CaNa2SiSTe3 (space group Cm), on the lattice of CaAg2SiSTe3 | GW (G0W0@r2SCAN) | calculated minimum direct energy gap: 3.345 eV
strontium hafnium sulfide (Sr2HfS4) (space group I4/mmm, tetragonal) | PBE0 | calculated minimum direct energy gap: 2.375 eV
cesium lithium sulfide (CsLiS) (space group P63/mmc, hexagonal) | DSH | calculated minimum direct energy gap: 4.391 eV
ordered Mg0.25Zn0.75Se (space group P-4m2, tetragonal), in the MgZn3S4 lattice | GW (G0W0@HSE06) | calculated minimum direct energy gap: 3.920 eV
calcium aluminum selenide (Ca2Al2Se5) (space group P-3m1, trigonal), (0001) in-plane biaxial strain of +1.5% | HSE06+D3 | calculated minimum direct energy gap: 1.588 eV | energy relative to the unstrained structure: 3.519 meV atom⁻¹ | direction-averaged in-plane stress σ_ip (positive for tension): 1.429 GPa
cesium lanthanum mercury bromide (CsLaHgBr6) (space group P312, trigonal), under 1 GPa pressure | HSE | calculated minimum direct energy gap: 3.252 eV
barium gold aluminum oxide (Ba2AuAlO4) (space group P4/mmm, tetragonal) | DD-r2SCANH | calculated minimum direct energy gap: 3.712 eV
PbSiTeO6 (space group P312, trigonal), in the PbGeTeO6 lattice | DD-PBE0 | calculated minimum direct energy gap: 4.324 eV
K6OTe2 (space group P-3m1, trigonal) | DFT-LDA | calculated minimum direct energy gap: 1.422 eV
chalcopyrite BeSnAs2 (space group I-42d, tetragonal) | HSE | calculated minimum direct energy gap: 1.570 eV
lithium strontium telluride (Li2SrTe2) (space group P-3m1, trigonal) | SCAN | calculated minimum direct energy gap: 3.543 eV
calcium molybdenum selenide (CaMoSe4) (space group I41/a, tetragonal) | evGW@r2SCAN | calculated minimum direct energy gap: 1.314 eV
ordered In0.75Al0.25N (space group R3m, rhombohedral) | evGW0@r2SCAN | calculated minimum direct energy gap: 0.751 eV
barium strontium calcium telluride (BaSr2CaTe4) (space group P2/m, monoclinic) | HISS | calculated minimum direct energy gap: 2.646 eV
Be2Cd3S3Te2 (space group R3m) | GGA-PBEsol (remark: doubtful: the gap is so narrow that the bands may be crossed or inverted) | calculated minimum direct energy gap: 0.016 eV
strontium scandium silver sulfide (SrScAgS3) (space group Cmcm, orthorhombic), in the SrScAgSe3 lattice | MS0 | calculated minimum direct energy gap: 2.062 eV
hexagonal diamond Si (space group P63/mmc, hexagonal), ε = +1% along [0001], all other strain components zero | GFN1-xTB (tight binding) | calculated minimum direct energy gap: 0.890 eV; vs experimental value: unstrained Si (Fd-3m): smallest direct gap = 3.5 eV (298 K, at zone centre)
InBPSb (space group R3m, rhombohedral), uniaxially strained by -1.5% along [0001] | B1WC | calculated minimum direct energy gap: 1.367 eV
Cu4SnSiS6 (space group Cm, monoclinic) | DD-PBE0 | calculated minimum direct energy gap: 1.223 eV; vs experimental value: Cu2Sn0.5Si0.5S3 (alloy, Cc): band gap = 1.4 eV
PbSe (space group P21/m), at 1.5 GPa | GGA-PBEsol (remark: doubtful: the gap is so narrow that the bands may be crossed or inverted) | calculated minimum direct energy gap: 0.286 eV; vs experimental value: PbSe (rocksalt, Fm-3m) at ambient pressure: smallest direct gap = 0.29 eV (300 K)
Ag2CdSiTe4 (space group I-42m, tetragonal) | r2SCAN+rVV10 | calculated minimum direct energy gap: 0.651 eV
Sc3InAl2N6 (space group Pmmm) | DSH | calculated minimum direct energy gap: 2.117 eV
AgF2H (space group P63/mmc) | GGA-PBEsol | calculated minimum direct energy gap: 1.397 eV
rubidium calcium thorium selenide (Rb2CaThSe4) (space group P2/m, monoclinic) | HSE | calculated minimum direct energy gap: 2.823 eV